Computed values

## OsAl31Sb8As24 (space group Cm)
r2SCAN+rVV10 results
mean atomic volume: 24.2 Å^3/atom

## Sr2B2O5 (space group P21/c)
r2SCAN meta-GGA results
mean atomic volume: 13.7 Å^3/atom
experimental value: volume 13.56 Å³/atom (diffraction)

## CaHf(BO3)2 (space group R-3)
r2SCAN+rVV10 results
mass density: 5.02 g/cm^3
E_compound − E_competing phases: 4 meV atom⁻¹
cohesive energy: 7.10 eV atom⁻¹

## Cd4Te2SeS (space group I-42m), interstitial Na
the study of a defect (r2SCAN+rVV10, against HSE06's band edges) results
mid-gap defect formation energy in the most favourable chemical-potential limit: -0.09 eV
interstitial formation energy at mid-gap (elemental reference): -1.36 eV

## Ag16Zn8Si8Se31S (101) (space group P1)
r2SCAN meta-GGA results
γ_surf: 0.32 J m⁻²

## ZrFe2Si2 (116) (space group I4/mmm)
r2SCAN meta-GGA results
E_vac − E_F: 4.31 eV

## tetragonal cadmium diphosphide, interstitial hydrogen
the study of a defect in DD-RSH-CAM (with r2SCAN's lattice and size correction) results
DD-RSH-CAM acceptor transition level of the defect relative to the valence band maximum: 1.55 eV
DD-RSH-CAM energy separation between the deepest defect level and the nearer of the VBM and CBM: 0.64 eV
H_i donor transition level below the CBM, calculated with DD-RSH-CAM: 0.64 eV
DD-RSH-CAM formation energy of H_i⁺ at the VBM referenced to H2 gas: 0.36 eV

## cesium iodide (space group Fm-3m)
r2SCAN+rVV10 results
shear modulus: 5 GPa
modulus of elasticity: 12 GPa
experimental value: CsI (CsCl type, Pm-3m): shear modulus 7.3 GPa; CsI (Pm-3m): Young's modulus 18 GPa

## L11 NiCu
r2SCAN meta-GGA results
mean atomic volume: 10.8 Å^3/atom

## Dy2Cu12Ga5 (01-12) (space group R-3m)
r2SCAN meta-GGA results
E_vac − E_F: 4.00 eV

## rhombohedral antimony selenide (space group R-3m)
r2SCAN+rVV10 results
calculated band gap of the free-standing monolayer: 0.78 eV

## alpha-cristobalite germanium dioxide (space group P4_12_12)
r2SCAN meta-GGA results
mass density: 3.94 g/cm^3
E_compound − E_competing phases: 72 meV atom⁻¹
cohesive energy: 4.93 eV atom⁻¹
experimental value: GeO2 (phase not stated): density 4.228 g/cm³ (298 K), cohesive energy 5.01 eV per atom (heats of formation)

## CaAl2S4 (space group Fddd)
HSE06 hybrid DFT results
calculated minimum direct band gap: 4.73 eV
mass density: 2.41 g/cm^3
E_compound − E_competing phases: -45 meV atom⁻¹
experimental value: band gap 4.83 eV (single crystal, 13 K, optical absorption)

## mercury(II) thiocyanate (space group C2/m)
optB86b-vdW results
mean atomic volume: 19.6 Å^3/atom
experimental value: volume 20.12 Å³/atom (diffraction)

## tristrontium tungstate (space group R-3), temperature: 900, phases: crystal
r2SCAN+rVV10 results
AIMD crystal volume at 900 K: 16.23 Å^3/atom

## molybdenum oxytrifluoride (space group Imm2)
HSE06+D3 results
mean atomic volume: 13.4 Å^3/atom